Computed values

Calculations on hexagonal Nb₂P₃ (space group P6̄m2, No. 187) with PBEsol yield a compression modulus of 156 GPa.
With r2SCAN, we obtain for tetragonal CaGa₂NiRh (space group I4̄m2, No. 119) (remark: doubtful) a ħω_p,c of 5.334 eV and a ρ_0λ along c of 11.69 10⁻¹⁶ Ω m².
With r2SCAN, we obtain for orthorhombic F₂H₄KNa₅ (space group Cmmm, No. 65) an enthalpy of formation of -1.13 eV per atom.
Calculations on tetragonal As₂B₄NSb (space group I4̄2m, No. 121) (at 0.5 GPa) with PBEsol yield a static dielectric constant ε_0 of 12.4.
With PBEsol, we obtain for tetragonal Cu₂Nb (space group I4/mmm, No. 139) (remark: without LO-TO splitting) a top zone-centre optical mode of 229 1/cm.
With PBEsol, we obtain for orthorhombic lutetium orthovanadate (LuVO₄) (space group Cmcm, No. 63) a mass per unit volume of 5.646 g/cm³, an average nearest-neighbor distance of 1.784 Å, a lattice parameter along the a axis of 5.743 Å, a lattice constant b of 8.605 Å, a c-axis length of 6.902 Å and a shortest V nearest-neighbor distance of 1.666 Å. When LuVO4 (zircon-type, I41/amd) is measured, the density is 6.266 g/cm³ (single crystal, 296 K, X-ray density, single-crystal X-ray diffraction).
Calculations on orthorhombic FeGa₃Mn₃Ni₃Ru₂ (space group Imm2, No. 44) with HSE06 yield a DOS near E_F (about ±0.4 eV) of 0.296 states/eV per atom, a spin polarisation near the Fermi level of 10.48 %, a largest on-site spin moment of 4.049 μ_B and a ΔH_mix relative to MnRuNiGa (F4̄3m) and MnFeNiGa (F4̄3m) of 2.983 meV atom⁻¹.
With HSE06, we obtain for Ca2SnSe2S (space group Imm2) a theoretical band gap of 1.76 eV.
Calculations on Si2CGe (space group Pmn21) (+2.4% uniaxial strain along [010]) with HSE06 yield a DOS near E_F (about ±0.2 eV) of 0.144 states/eV per atom.
Calculations on Ag4RhNi (space group I422) with r2SCAN yield a DOS near E_F (about ±0.2 eV) of 0.453 states/eV per atom, a spin polarisation near the Fermi level of -28.26 %, a largest on-site spin moment of 0.809 μ_B, a polarization-averaged intraband plasma energy of 5.458 eV, an ω_p (basal plane) of 4.895 eV and a ħω_p,c of 6.437 eV.
Calculations on β-zirconium monosilicide (space group Cmcm, No. 63) (+2.4% uniaxial strain along [010]) with HISS yield a DOS near E_F (about ±0.2 eV) of 0.209 states/eV per atom, a ⟨v_F⟩ of 6.314 10⁵ m/s, a strain energy E_s of 10.29 meV atom⁻¹ and a uniaxial stress (+ tensile, − compressive) of 7.734 GPa.
Calculations on triclinic Cd₂Mg₄Se₅Te (space group P1, No. 1) (+1% uniaxial strain along [001]) with TPSSh yield a theoretical minimum direct band gap of 2.544 eV.
With r2SCAN, we obtain for monoclinic Mg₃O₈SnZn₃ (space group C2/m, No. 12) an average of the 6 shortest interatomic distances from the Sn site of 2.045 Å.
Calculations on La2HfZrN2O4 (space group C2) with r2SCAN yield a hole effective mass (harmonic mean over directions) of 1.238 m0, a frequency of the highest optical mode at Γ in the computed cell of 826.8 1/cm and a ΔH_mix relative to LaHfNO₂ (I212121) and LaZrNO₂ (I212121) of 0.045 meV atom⁻¹.
With HSE06, we obtain for rhombohedral Al₄Ge₂LaNi (space group R3̄m, No. 166) (remark: without LO-TO splitting) a top zone-centre optical mode of 330 1/cm.
With vdW-DF-cx, we obtain for rhombohedral potassium azide (KN₃) (space group R3̄m, No. 166) an electron effective mass of 1.07 m0.
With r2SCAN, we obtain for hexagonal Al₂GaN₃ (space group P6₃mc, No. 186) (at 16 GPa) an atomic volume of 10.0 Å^3/atom.
With r2SCAN, we obtain for tetragonal CrTa₄W (space group P4/mmm, No. 123) a mass per unit volume of 16.03 g/cm³, an average nearest-neighbor distance of 2.732 Å, a lattice parameter along the a axis of 3.189 Å, a c-axis length of 9.775 Å and an average of the 8 shortest interatomic distances from the Cr site of 2.700 Å.
Calculations on trigonal GaInPSb (space group P3m1, No. 156) (+6.75% shear strain between [0001] and [1-100]) with HSE06 yield a theoretical minimum direct band gap of 0.518 eV, a strain energy E_s of 10.43 meV atom⁻¹ and a shearing stress of 1.800 GPa.
With HSE06, we obtain for tetragonal RhSi₂Y₂ (space group P4/mbm, No. 127) an atomic volume of 19.0 Å^3/atom.
With r2SCAN+rVV10, we obtain for orthorhombic O₈Si₂TiW (space group Imm2, No. 44) a largest on-site spin moment of 0.590 μ_B.
With SevenNet-0+D3(BJ) (machine-learned potential), we obtain for CaMgIn4O8 (space group Pm) (remark: doubtful: it relaxed to a cell whose proportions differ from the given one's by over 8%) a compression modulus of 100 GPa.
With r2SCAN, we obtain for monoclinic K₂SSe₃Y₂ (space group Cm, No. 8) an atomic volume of 28.7 Å^3/atom.
Calculations on tetragonal As₂HfPdSr (space group I4̄m2, No. 119) with PET-OMat-S (machine-learned potential) yield a second-order elastic constant C44 of 7.95 GPa, an isotropic Poisson ratio (VRH) of 0.384, a polycrystalline longitudinal elastic wave velocity v_l of 3.275 km s⁻¹, an aggregate shear-wave velocity V_S of 1.420 km s⁻¹ and a Θ_D (elastic) of 167.4 K.
With r2SCAN, we obtain for 27R-silicon carbide (+0.8% biaxial strain in the (0001) plane) a perpendicular strain ε_⊥ along the (0001) normal of -0.140 %.
With PBEsol, we obtain for hexagonal Se₂SnTa (space group P6̄m2, No. 187) (-0.75% uniaxial strain along [1-100]) a frequency of the lowest Γ-point optical mode (negative values denote imaginary frequencies) of 28.97 1/cm.
With HSE06+D3(BJ), we obtain for trigonal PtS₃Se₃Sn₂ (space group P3m1, No. 156) (-2.4% uniaxial strain along [0001]) a theoretical minimum direct band gap of 1.951 eV, a strain energy E_s of 1.441 meV atom⁻¹ and a uniaxial stress (+ tensile, − compressive) of -0.847 GPa.
Calculations on tetragonal ordered In₀.₂₅Ga₀.₇₅N (space group P4̄m2, No. 115) with r2SCAN (remark: without LO-TO splitting) yield a top zone-centre optical mode of 684 1/cm.
With PBEsol, we obtain for alpha-copper gallium oxide (at 2.5 GPa) a static dielectric constant ε_0 of 10.4.
Calculations on SrAg2Ga2 (space group I4/mmm) with revTPSS yield a DOS near E_F (about ±0.2 eV) of 0.499 states/eV per atom.
With SCAN+rVV10, we obtain for rhombohedral BiFeO3 (space group R3c) (-2% biaxial strain in the (0001) plane) an atomic volume of 11.9 Å^3/atom. In experiments on unstrained BiFeO3 (R3c), the volume is 12.40 Å³/atom (10 K, diffraction).
With r2SCAN, we obtain for Pt3Cd (space group P-6m2) a DOS near E_F (about ±0.2 eV) of 1.023 states/eV per atom, a ⟨v_F⟩ of 4.007 10⁵ m/s, a polarization-averaged intraband plasma energy of 6.472 eV, an ω_p (basal plane) of 6.978 eV, a ħω_p,c of 5.318 eV and an orientation-averaged ρλ product of 6.697 10⁻¹⁶ Ω m².